crystal  symmetry  system  theory  remark  top zone-centre optical mode [cm⁻¹]  measured
rock-salt PbSe  -  under 6 GPa pressure  DFT (PBE)  without LO-TO splitting  79  PbSe (NaCl type, Fm-3m) at ambient pressure: zone-centre TO phonon = 44 cm⁻¹ (77 K)
ordered Hf0.5Ti0.5GeSi  F222  -  DFT (r2SCAN)  without LO-TO splitting  368  -
cubic CsCdCl3  Pm-3m  at 0.5 GPa  DFT (PBEsol)  without LO-TO splitting  244  -
B2 NiAl  Pm-3m  -  DFT (PBEsol)  without LO-TO splitting  303  -
fluorite-type SrCl2  -  under 1.5 GPa pressure  DFT (PBEsol)  without LO-TO splitting  192  -
NiSi2  Fm-3m  +3% shear strain between [001] and [110]  GFN1-xTB (tight binding)  without LO-TO splitting  201  -
ordered Sc0.25Ga0.25Al0.5N  P-42m  -  DFT (PBE)  without LO-TO splitting  693  -
cubic LaH2  -  biaxially strained by +1% in the (001) plane  DFT (PBEsol)  without LO-TO splitting  956  -
GaAl2PN2  P3m1  -  DFT (PBEsol)  without LO-TO splitting  701  -
rock-salt NaI  -  under 1.5 GPa pressure  PET-OMAD-S (machine-learned potential)  without LO-TO splitting  138  NaI (Fm-3m): highest zone-centre phonon = 115 cm⁻¹ (film, far-infrared transmission)
AlZrCN  R3m  -  DFT (PBEsol)  without LO-TO splitting  677  -
wurtzite AlN  P6_3mc  under 10 GPa pressure  DFT (PBEsol)  without LO-TO splitting  753  AlN (F-43m): highest zone-centre phonon = 646 cm⁻¹ (film, infrared spectroscopic ellipsometry)
pyrite-type RhTe2  -  -  DFT (PBEsol)  without LO-TO splitting  202  -
niccolite (NiAs)  -  uniaxially strained by -1.5% along [0001]  DFT (PBEsol)  without LO-TO splitting  320  -
Al2 Ni1 Rh1  P4/mmm  -  MACE-MPA-0 (machine-learned potential)  without LO-TO splitting  367  -
C4 Ta2 Ti1 V1  P4/mmm  -  MACE-MPA-0 (machine-learned potential)  without LO-TO splitting  599  -
Al1 Cu1 Ir2  P3m1  -  PET-OMat-S (machine-learned potential)  without LO-TO splitting  342  -
TaRhCo2  P4/mmm  -  DFT (PBEsol)  without LO-TO splitting  258  -
CaF2-type CoSi2  -  +1.5% axial strain along [001] at fixed cross-section  DFT (PBEsol)  without LO-TO splitting  335  -
otavite (CdCO3)  R-3c  -  DFT (PBEsol)  without LO-TO splitting  1389  highest zone-centre phonon = 1393 cm⁻¹ (powder, Raman at ambient conditions)
LaAl6  Pm-3m  -  DFT (PBEsol)  without LO-TO splitting  586  -
CsCl-type RuSi  Pm-3m  -  vdW-DF-cx  without LO-TO splitting  235  -
Al1 N3 Sc1 Y1  P3m1  -  SevenNet-l3i5 (machine-learned potential)  without LO-TO splitting  701  -
AuCu3-type LuPt3  -  -  DFT (PBEsol)  without LO-TO splitting  171  -